When alpha-Zr is calculated with WC (remark: without LO-TO splitting), the highest phonon wavenumber at q = 0 (without LO–TO splitting) is 162 cm⁻¹.
We ran PBE on wurtzite CdS (space group #186) (remark: without LO-TO splitting) and found that its highest phonon wavenumber at q = 0 (without LO–TO splitting) is 277 cm⁻¹. In experiments on CdS (F-43m), the highest zone-centre phonon is 246 cm⁻¹ (film, 4.1 nm, 100 K, in situ resonant Raman).
When MnSe (space group #194) (pressurized to 8 GPa) is calculated with r²SCAN (remark: not the ground state; doubtful; without LO-TO splitting), the highest phonon wavenumber at q = 0 (without LO–TO splitting) is 261 cm⁻¹.
When GaAlIn2P3As (space group #25) (pressurized to 1 GPa) is calculated with r²SCAN (remark: without LO-TO splitting), the highest phonon wavenumber at q = 0 (without LO–TO splitting) is 402 cm⁻¹.
When fluorite-type Al2Cu (space group Fm-3m) (+3% biaxial strain in the (001) plane, other dimensions held) is calculated with PET-OMat-S (machine-learned potential) (remark: without LO-TO splitting), the highest phonon wavenumber at q = 0 (without LO–TO splitting) is 266 cm⁻¹.
When PtIrNi2Si2 (space group P3m1) is calculated with PET-OMat-S (machine-learned potential) (remark: without LO-TO splitting), the highest phonon wavenumber at q = 0 (without LO–TO splitting) is 390 cm⁻¹.
When cubic SrTiO3 (space group Pm-3m) (+3% biaxial strain in the (001) plane) is calculated with PBEsol (remark: without LO-TO splitting), the highest phonon wavenumber at q = 0 (without LO–TO splitting) is 534 cm⁻¹. Experimentally, unstrained SrTiO3 (cubic perovskite, Pm-3m) has a highest zone-centre phonon of 544 cm⁻¹ (single crystal, 300 K, infrared ellipsometry).
We ran PBEsol on SnZnSi2O7 (space group #5) (remark: without LO-TO splitting) and found that its highest phonon wavenumber at q = 0 (without LO–TO splitting) is 1123 cm⁻¹.
We ran PET-OMat-S (machine-learned potential) on Al2InNSb2 (space group #119) (remark: without LO-TO splitting) and found that its highest phonon wavenumber at q = 0 (without LO–TO splitting) is 368 cm⁻¹.
When Hf2Zr3O10 (space group I4/mmm) is calculated with MACE-MPA-0 (machine-learned potential) (remark: without LO-TO splitting), the highest phonon wavenumber at q = 0 (without LO–TO splitting) is 690 cm⁻¹.
We ran GFN1-xTB (tight binding) on AlB5As6 (space group #38) (remark: doubtful: it relaxed to a cell whose proportions differ from the given one's by over 8%; without LO-TO splitting) and found that its highest phonon wavenumber at q = 0 (without LO–TO splitting) is 950 cm⁻¹.
We ran PBEsol on TaSi (space group #65) (remark: without LO-TO splitting) and found that its highest phonon wavenumber at q = 0 (without LO–TO splitting) is 397 cm⁻¹.
When CoPtCu (space group P3m1) is calculated with MACE-MPA-0 (machine-learned potential) (remark: without LO-TO splitting), the highest phonon wavenumber at q = 0 (without LO–TO splitting) is 234 cm⁻¹.
When SnCdS2 (space group #160) (uniaxial strain ∥ [1-100]: -1.5%) is calculated with PBE+D3(BJ) (remark: without LO-TO splitting), the highest phonon wavenumber at q = 0 (without LO–TO splitting) is 301 cm⁻¹.
We ran MACE-MPA-0 (machine-learned potential) on a nanosheet of InI (remark: without LO-TO splitting) and found that its highest phonon wavenumber at q = 0 (without LO–TO splitting) is 96 cm⁻¹.
When B1 NbC is calculated with rev-vdW-DF2 (remark: without LO-TO splitting), the highest phonon wavenumber at q = 0 (without LO–TO splitting) is 529 cm⁻¹. Measurements on NbC (Fm-3m) find a zone-centre TO phonon of 17 THz (zone-centre optical mode, TO and LO not distinguished).